Li3Mg5 (Im-3m); DFT (PBEsol); E_form: -0.05 eV atom⁻¹
Cs₃La₃Si₂I₄ (Cc, monoclinic), neutral point defect V_Si (site 1 of 2), 24-site supercell; DFT (PBE); average outward displacement of the defect's nearest neighbors: 0.201 Å; maximum host-atom displacement: 0.553 Å
ordered W₀.₅Mo₀.₅ (Cmmm, orthorhombic), (0 1 0) facet, 8.9 Å thin film; RPBE (remark: doubtful: it includes the strain energy of another functional's geometry); surface formation energy: 2.84 J/m2
Zr₄NbN₅ (C2/m, monoclinic), point defect O_N (next to 6 Zr), x_O = 10%; r2SCAN meta-GGA (remark: doubtful: the cells may differ in a second way, such as a distortion that only some of them made, so their differences needn't come from the stated change); electronic DOS in a window of about ±0.4 eV centered on the Fermi energy: 0.295 states/eV per atom
TaW3Ag (Cm), (010) surface, 9.1 Å film; EAM (force field); surface formation energy: 1.88 J/m2
AuIn2 (Fm-3m), (110) surface, 9.2 Å film; r2SCAN meta-GGA (remark: doubtful); electronic DOS in a window of about ±0.2 eV centered on the Fermi energy: 0.381 states/eV per atom
Sr₂CuO₂I₂ (I4/mmm, tetragonal); MACE-MPA-0 (machine-learned potential) (remark: doubtful: it includes the strain energy of another functional's geometry); E_form: -1.87 eV atom⁻¹
HfSc3N4 (Pm-3m); PET-MAD-S 1.6 (machine-learned potential); E_form: -2.21 eV atom⁻¹
Al₂NP (P3m1, trigonal), (112̄0) facet, 7.0 Å thin film; DFT (PBE); surface formation energy: 0.35 J/m2
ordered In₀.₅GaAl₀.₅O₃ (Cm, monoclinic); SevenNet-0 (machine-learned potential); E_form: -2.07 eV atom⁻¹
ordered Mg₀.₂₅Cd₀.₅Zn₀.₂₅S (P3m1, trigonal); DFT (PBEsol); unit cell dimension a: 4.003 Å; cell length c: 13.12 Å; D_calc: 4.037 g/cm3; ⟨dNN⟩: 2.426 Å; smallest interatomic separation: 2.322 Å
ordered GaP₀.₂As₀.₈ (Cm, monoclinic), neutral point defect V_As (site 4 of 4), 30-site supercell; PBE+D3(BJ) (remark: doubtful); total spin magnetic moment of the cell: 0.000 μ_B; max. atomic spin moment ms: 0.000 μ_B
MoW3P4Br4, sheet; HSE06 hybrid DFT (remark: doubtful); valence band maximum below the vacuum level: 3.60 eV
SnO₂ (P3₂21, trigonal), (0001) facet, 10.4 Å thin film; PBE+D3; CBM depth below vacuum: 5.55 eV [expt.: SnO2 (P42/mnm): electron affinity 4.8 eV]
FeCo₂Pt (C2/m, monoclinic), point defect Ni_Co, x_Ni = 12.5%; DFT (PBEsol); electronic DOS in a window of about ±0.4 eV centered on the Fermi energy: 1.032 states/eV per atom; spin polarisation of the electronic states near the Fermi level: -47.25 %; total spin magnetic moment of the cell: 23.99 μ_B; max. atomic spin moment ms: 2.547 μ_B
TaWMo (Fmm2, orthorhombic), (1 0 0) facet, 6.4 Å thin film; revPBE; electronic DOS in a window of about ±0.2 eV centered on the Fermi energy: 1.310 states/eV per atom
α-LiH₂N, point defect C_N, x_C = 25%; DFT (PBEsol) (remark: doubtful); max. atomic spin moment ms: 0.162 μ_B
BiPO₄ (Cmcm, orthorhombic), (0 0 1) facet, 10.8 Å thin film; HSE06@PBE; calculated energy gap: 5.37 eV [expt.: bulk BiPO4 (phase not stated): band gap 3.7 eV]
MgSe₂O₅ (Pbcn, orthorhombic), neutral point defect V_Mg, 32 atoms per supercell, pure elements as reference; DFT (PBEsol); ΔEf: 8.25 eV
ordered LiTa₀.₅Nb₀.₅S₃ (R3, rhombohedral), neutral point defect V_Li (site 1 of 2), 30-site supercell; HSEsol; calculated energy gap between occupied and unoccupied states: 0.000 eV
beta-MoB (Cmcm, orthorhombic); PW91; electronic DOS in a window of about ±0.2 eV centered on the Fermi energy: 0.442 states/eV per atom; average Fermi velocity: 5.867 10⁵ m/s
Pt (I4/mmm, tetragonal), neutral point defect Hᵢ, 27-atom simulation cell, -1% equibiaxial strain parallel to (001); DFT (PBE) (remark: doubtful); electronic DOS in a window of about ±0.4 eV centered on the Fermi energy: 1.459 states/eV per atom
Hf₄Zr₆AlVN₁₂ (C2, monoclinic); DFT (PBEsol); calculated energy gap: 0.00 eV
cubic GeTe (Fm3̄m, cubic); SevenNet-0 (machine-learned potential); mean atomic volume: 27.1 Å³/atom [expt.: volume 27.27 Å³/atom (diffraction)]
ordered Ga₀.₄Al₀.₆P₀.₄As₀.₆ (Imm2, orthorhombic); DFT (PBE); E_form: -0.48 eV atom⁻¹
ordered In₀.₂₅Ga₀.₇₅As (P4̄3m, cubic); vdW-DF-C09; mean atomic volume: 24.6 Å³/atom
Cr2Cl3Br3, sheet; HSE06 hybrid DFT; max. atomic spin moment ms: 3.014 μ_B
La₂HfTiO₇ (Imma, orthorhombic); r2SCAN meta-GGA (remark: doubtful: it includes the strain energy of another functional's geometry); E_form: -3.79 eV atom⁻¹
ordered Ga₀.₂Al₀.₈As₀.₆Sb₀.₄ (Cm, monoclinic), point defect Si_Sb (site 1 of 2), 1-in-6 replacement; r2SCAN meta-GGA; unit cell dimension a: 7.116 Å; lattice parameter b: 4.112 Å; cell length c: 17.21 Å; average bond length at the dopant site (4 nearest neighbors): 2.416 Å; relative change in volume per atom: -1.967 %
W₂MoGe₂Si₄ (Cm, monoclinic), neutral point defect V_Si (next to 2 Ge, 3 Si and 5 W), 27 atoms per supercell, pure elements as reference; DFT (PBEsol); ΔEf: 2.80 eV
RhCo4 (Immm); MACE-MPA-0 (machine-learned potential); minimum optical phonon frequency ω_min at the Γ point (imaginary modes negative): 103.2 1/cm
diamond-cubic Ge (Fd-3m); RPBE; mean atomic volume: 24.8 Å³/atom [expt.: volume 22.64 Å³/atom (298 K, diffraction)]